DFT results

| Formula | Symmetry | Case | Functional | Remark | IP [eV] | observed |
|---|---|---|---|---|---|---|
| In2GaPSb2 | P3m1 | (11-20) surface, 6.5 Å film | HSE06 | - | 5.1 | - |
| beryllium copper gallium selenide BeCuGaSe3 | Cm | (010) facet, thickness t = 3.8 Å | HSE06 | - | 6.0 | - |
| Cs2HOCl | - | film, in (010) orientation,, thickness ≈ 9 Å, indices referred to the ordered cell | PBEsol | - | 4.6 | - |
| Y3Sc2InN6 | C2/m | (100) surface, 5.0 Å film | HSE06 | - | 3.1 | - |
| indium gallium aluminum phosphide InGaAl2P4 | I-42m | (100) facet, thickness t = 5.6 Å | HSE06 | - | 5.7 | - |
| Al2In3N2P3 | Imm2 | (100) facet, thickness t = 3.8 Å | HSE06 | - | 5.5 | - |
| ZrSe2 | P-6m2 | sheet, 2 layers | LDA | doubtful: the result may have an error that comes from the set-up or the analysis | 5.7 | ZrSe2 (P-3m1): ionisation energy = 6.12 eV (single crystal, (001) face, photoemission) |
| scandium bismuth aluminum oxide ScBi2AlO6 | P21/c | (010) facet, thickness t = 11.2 Å | PBEsol | - | 5.6 | - |
| InGa3Al2N6 | C2 | (100) surface, 9.6 Å film | r2SCAN | - | 5.9 | - |
| Cs2YbCl4 | I4/mmm | (100) surface, 10.6 Å film | HISS | - | 4.3 | - |
| Bi2O2BrI | P4mm | atomically thin sheet, N = 2 layers | r2SCAN+D3(BJ) | doubtful | 6.8 | - |
| scandium aluminum oxide ScAlO3 | P21/m | (010) facet, thickness t = 6.5 Å | r2SCAN | - | 5.7 | - |
| TaTi2O6 | P-31m | (11-20) surface, 5.0 Å film | PBEsol+SOC | - | 4.3 | - |
| Al3InAsSb3 | Cm | (010) facet, thickness t = 10.8 Å | r2SCAN | - | 5.1 | - |
| MgPb6S7 | C2/m | (100) surface, 12.9 Å film | HSE06 | - | 4.9 | - |
| ordered Ge0.5Si0.5O2 | Cmmm | (010) facet, thickness t = 9.2 Å | r2SCAN | - | 7.9 | - |